According to AM05, cubic BaZrO3 (space group Pm-3m) (-1.5% biaxial strain in the (001) plane) (remark: doubtful) has a hole conductivity effective mass (directional harmonic mean) of 1.191 mₑ.

Experimentally, unstrained SrTiO3 (Pm-3m) has a band gap of 3.2 eV (powder, photoelectrochemical photocurrent spectrum). According to GW (G₀W₀@PBE), cubic strontium titanate (biaxially strained by -1% in the (111) plane) has a calculated bandgap of 3.36 eV.

According to DFT-PBE, ordered Sn₀.₆₂₅Ge₀.₃₇₅ (space group P4̄3m, No. 215) (biaxially strained by +2.4% in the (001) plane) has a V/N of 32.8 Å³/atom.

In experiments on Co2Ti (Fd-3m), a = 6.692 Å (MgCu2 type (C15)). At the DFT-PBEsol level, cubic Laves phase Co₂Ti shows a crystallographic density D_x of 7.824 g/cm^3, an avg. NN distance r_NN of 2.450 Å, a cell length a of 6.553 Å and an average of the 16 shortest interatomic distances from the Ti site of 2.747 Å.

Experimentally, unstrained TiO2 (anatase, I41/amd) has a hole mass of 0.8 m_e. At the DFT (LDA) level, bronze-phase titanium dioxide (+2.4% [010] uniaxial strain) shows a hole conductivity effective mass (directional harmonic mean) of 3.557 mₑ, a strain energy per atom of 5.394 meV atom⁻¹ and an applied uniaxial stress (σ > 0 for tension) of 6.268 GPa.

At the DFT-PBEsol level, NiCoGeSi (space group P2₁/m, No. 11) shows a V/N of 12.3 Å³/atom.

In the lab, HgSe (F-43m) at ambient pressure shows a volume of 27.98 Å³/atom (diffraction). At the DFT-r2SCAN level, zinc-blende HgSe (space group F-43m) (at 2 GPa) shows a V/N of 28.6 Å³/atom.

According to DFT-PBE, cadmium orthosilicate (space group I4/mmm, No. 139) has an E_f of -1.53 eV per atom.

According to HSE06@PBE, Nb₂YLaO₈ (space group C2, No. 5) has a calculated bandgap of 5.55 eV.

At the PET-OMAD-S (machine-learned potential) level, AlGaCu₂Se₄ (space group I4̄, No. 82) (-1.5% [100] uniaxial strain) shows a V/N of 21.3 Å³/atom.

According to MACE-MPA-0 (machine-learned potential), Ge₃HfTi₂O₉ (space group P4/mmm, No. 123) has a V/N of 12.7 Å³/atom.

According to WC, Al₁₀RhTi₅ (space group P4mm, No. 99) has an electronic DOS in a window of about ±0.4 eV centered on the Fermi energy of 0.523 states/eV per atom.

At the DFT-PBE level, ZrBaSb₆ (space group C2/m, No. 12) (biaxially strained by -1.2% in the (001) plane) shows a maximum first-shell Sb–neighbour separation r_max of 3.067 Å and a strain perpendicular to the (001) plane of 1.387 %.

According to DFT-PBE, Mn3Co6Ga2Ge (space group P-3m1) (-1.5% uniaxial strain along [11-20]) has an average transverse strain of 0.456 %.

According to PET-OMat-S (machine-learned potential), GeC₅ (space group P3m1, No. 156) (biaxially strained by +1.2% in the (0001) plane) has a V/N of 7.9 Å³/atom.

Measurements on TaBiBa2O6 (R-3) find a band gap of 3.2 eV (film, 40 nm, optical absorption). According to HSE06@PBE, TaBiBa₂O₆ (space group Pmm2, No. 25) (biaxially strained by +4.5% in the (100) plane) has a calculated minimum direct energy gap of 3.143 eV.

At the DFT-PBE level, BiTiBaKO₆ (space group F4̄3m, No. 216) (12 GPa) shows an effective mass of electrons of 0.35 mₑ.

At the DFT (LDA) level, a 2D sheet of ordered WSe₀.₅S₁.₅ (remark: doubtful) shows an E_vac − E_VBM of 5.57 eV.

At the DFT-PBEsol level, Ni₃PtGeSi₃ (space group Pm, No. 6) (biaxially strained by +1% in the (001) plane) shows an electronic DOS in a window of about ±0.2 eV centered on the Fermi energy of 0.283 states/eV per atom, a strain energy per atom of 2.258 meV atom⁻¹ and an avg. in-plane stress (+ = tension) of 2.799 GPa.

Experimentally, InP (F-43m) has a hole mass of 0.4 m_e (sphalerite). At the DFT (LDA) level, indium phosphide shows a hole conductivity effective mass (directional harmonic mean) of 0.116 mₑ.

At the DFT-PBE level, Hg2ZnS3 (space group I-4m2) shows an E_f of -0.38 eV per atom.

At the CHGNet 0.3.0 (machine-learned potential) level, half-Heusler MnNiSb (space group F4̄3m, No. 216) (+1.2% [001] uniaxial strain) shows a strain energy per atom of 0.570 meV atom⁻¹ and an applied uniaxial stress (σ > 0 for tension) of 0.884 GPa.

According to rVV10, ordered Sr₀.₅Ca₀.₅Te (space group P4/mmm, No. 123) has a Θ_D (elastic) of 226.4 K.

According to DFT-PBE, Al₂GaP₂As (space group Imm2, No. 44) has an E_f of -0.52 eV per atom.

At the DFT (LDA) level, AgGeF₆ (space group P1̄, No. 2) (remark: doubtful) shows a Θ_D (elastic) of 215.8 K.

According to DFT (LDA), Pb2ZrTiO6 (space group R3m) (-1.6% biaxial strain in the (0001) plane) has a V/N of 12.7 Å³/atom.

According to WC, Al6P5As (space group C222) has a calculated bandgap of 1.33 eV.

At the PBE+D3(BJ) level, ordered InSe₀.₅S₀.₅ (space group P6̄m2, No. 187) shows a V/N of 27.7 Å³/atom.

At the SevenNet-0 (machine-learned potential) level, Al₈Cu₃Pt₂Co₃ (space group Pmm2, No. 25) shows an E_f of -0.58 eV per atom.

At the PET-OMat-S (machine-learned potential) level, TaTiSr₂O₆ (space group P4/mmm, No. 123) shows a V/N of 13.0 Å³/atom.

In the lab, unstrained Ru (hexagonal, P63/mmc) shows a = 2.706 Å (293 K) and a density of 12.41 g/cm³ (293 K). At the DFT-PBEsol level, ruthenium (biaxially strained by +1% in the (0001) plane) shows a cell length a of 2.715 Å, a unit-cell parameter c of 4.225 Å, a crystallographic density D_x of 12.45 g/cm^3, an avg. NN distance r_NN of 2.630 Å, a minimum first-shell distance around Ru of 2.630 Å and a maximum first-shell Ru–neighbour separation r_max of 2.715 Å.

In the lab, NiAs (hexagonal, P63/mmc) shows a formation enthalpy of -72 kJ/mol (298 K). At the DFT-r2SCAN level, nickel arsenide (space group F4̄3m, No. 216) (remark: doubtful: it includes the strain energy of another functional's geometry) shows an E_f of 0.02 eV per atom.